First-principles data

B2 CaCd [Pm-3m, No. 221] was studied in rSCAN, where its DOS within ~0.2 eV of EF equals 0.598 states/eV per atom and its mean Fermi velocity ⟨vF⟩ equals 7.872 10⁵ m/s. willemite-II trisilicon tetranitride was studied in GGA-PBE, where its theoretical smallest direct gap equals 4.290 eV. Experiment gives Si3N4 (cubic spinel, Fd-3m) a band gap of 4.8 eV (powder, soft X-ray absorption and emission spectroscopy). Within r²SCAN, Nb2InC MAX phase [P63/mmc] is found to have a phonon-limited basal-plane resistivity at room temperature of 20.22 uOhm cm, a phonon-limited resistivity along the c axis at room temperature of 40.10 uOhm cm, an electron-phonon coupling constant λ of 0.383 and a 300 K electron mean free path of 6.582 nm. fcc copper was studied in MEAM (force field), where its average volume per atom equals 12 Å³/atom. As measured, Cu (Fm-3m) has a volume of 11.50 Å³/atom (diffraction). rutile GeO2 [P42/mnm] (started as rutile) was studied in PBEsol on HSE06 bands + SOC, where its one-third of the trace of the electron mobility tensor at room temperature equals 395.7 cm2/V·s, its electron mobility (⊥ c, 300 K) equals 346.7 cm2/V·s and its electron mobility (∥ c, 300 K) equals 493.7 cm2/V·s. Within GGA-PBEsol, zinc-blende AlAs [F-43m] (at 1 GPa) is found to have a lattice parameter a of 5.656 Å, a density ρ of 3.741 g/cm^3, an average distance from each atom to its closest neighbor of 2.449 Å, a d_min(As–first shell) of 2.449 Å, a distance from arsenic to the furthest atom in its first coordination sphere of 2.449 Å and a relative volume variation of -1.333 %. In experiments on AlAs (zincblende, F-43m) at ambient pressure, a = 5.661 Å (298 K) and the density is 3.76 g/cm³ (calculated from lattice parameter). the Cu-Al compound CuAl [Pmmn, No. 59] was studied in GGA-PBEsol (remark: doubtful), where its orientation-averaged ρλ product equals 10.75 10⁻¹⁶ Ω m². Within Stillinger-Weber (force field), wurtzite ZnS [P63mc] (-2% uniaxial strain along [0001]) is found to have an average volume per atom of 20 Å³/atom. Measurements on unstrained ZnS (P63mc) find a volume of 19.81 Å³/atom (diffraction). Within GGA-PBE, ordered In₀.₅Al₀.₅P [P3m1, No. 156] (at the lattice parameters of GaAlP₂) is found to have an electron effective mass m* of 0.34 m0. Within DFT-LDA, NaCl-type potassium iodide is found to have a theoretical smallest direct gap of 3.870 eV. When it is measured, the band gap is 6.34 eV (rock salt, mostly low-temperature values). the Ti-Nb-Mo-Ru compound TiNbMoRu [F-43m, No. 216] was studied in GGA-PBEsol, where its lattice parameter a equals 6.246 Å, its density ρ equals 9.206 g/cm^3 and its average distance from each atom to its closest neighbor equals 2.705 Å. the Li-Sc-Al compound LiScAl₆ [Fm-3m, No. 225] was studied in PET-OMAD-S (machine-learned potential), where its GH equals 53.02 GPa, its Young's modulus E in the Hill approximation equals 127.6 GPa, its maximum zone-centre phonon frequency ω_max of the modelled cell equals 356.7 cm⁻¹, its mixing energy relative to ScAl₃ and LiAl₃ in the Pm-3m structure equals -3.843 meV atom⁻¹, its Poisson's ratio (Hill) equals 0.204 and its isotropic aggregate VP equals 7.295 km/s. K2BrF [P4/mmm] was studied in GGA-PBEsol (remark: doubtful: the cell and its end members may not have kept one structure), where its mixing energy relative to KF and KBr in the Fm-3m structure equals 163.3 meV atom⁻¹. Within PET-OMat-S (machine-learned potential), wurtzite zinc monoxide is found to have an average volume per atom of 12 Å³/atom. Experimentally, it has a volume of 11.90 Å³/atom (298 K, diffraction). BeZn2S3 [P3m1] (+3% biaxial strain in the (10-10) plane, other dimensions held) was studied in GGA-PBEsol, where its average distance from each atom to its closest neighbor equals 2.239 Å, its d_min(Zn–first shell) equals 2.319 Å and its distance from zinc to the furthest atom in its first coordination sphere equals 2.372 Å. zirconium(IV) silicate [I4₁/amd, No. 141] was studied in DFT-LDA, where its average volume per atom equals 11 Å³/atom. As measured, ZrSiO4 (I41/amd) has a volume of 10.91 Å³/atom (diffraction). Ti2NbCN2 [I4/mmm] (on the lattice of Ti2HfCN2) was studied in GGA-PBEsol, where its DOS within ~0.2 eV of EF equals 0.366 states/eV per atom, its direction-averaged Drude plasma frequency equals 6.272 eV, its ωp (basal plane) equals 7.037 eV, its free-carrier plasma energy in the c direction equals 4.357 eV, its orientation-averaged ρλ product equals 8.413 10⁻¹⁶ Ω m² and its basal-plane resistivity scaling figure of merit (ρ0λ) equals 6.788 10⁻¹⁶ Ω m². B2 ScRu [Pm-3m] (+1% biaxial strain in the (001) plane) was studied in r²SCAN, where its DOS within ~0.2 eV of EF equals 0.812 states/eV per atom, its mean Fermi velocity ⟨vF⟩ equals 5.770 10⁵ m/s, its direction-averaged Drude plasma frequency equals 7.528 eV, its ωp (basal plane) equals 7.502 eV, its free-carrier plasma energy in the c direction equals 7.579 eV and its orientation-averaged ρλ product equals 6.560 10⁻¹⁶ Ω m². the Sr-La-Bi compound SrLa₃Bi₂ [Immm, No. 71] was studied in r²SCAN, where its DOS within ~0.4 eV of EF equals 1.032 states/eV per atom and its mixing energy relative to Sr₂Bi and La₂Bi in the I4/mmm structure equals 105.2 meV atom⁻¹. Within PBE+SOC, yttrium scandium indium nitride (YScInN₃) [P3m1, No. 156] (remark: doubtful) is found to have a hole effective mass (harmonic mean over directions) of 0.423 m0. Within GGA-PBEsol, rock-salt SrTe [Fm-3m] (-3% uniaxial strain along [001]) (remark: without LO-TO splitting) is found to have a maximum zone-center phonon frequency (no LO-TO splitting) of 148 cm⁻¹. Within GLLB-SC, antifluorite sodium monosulfide is found to have a theoretical smallest direct gap of 5.704 eV. Within GGA-PBEsol, trititanium aluminide [P6₃/mmc, No. 194] is found to have an average volume per atom of 16 Å³/atom. In experiments on it, the volume is 16.72 Å³/atom (300 K, diffraction). Within GGA-PBE, cubic dirubidium sulfide (+0.8% isotropic strain within the (001) plane) is found to have an electron effective mass m* of 0.34 m0.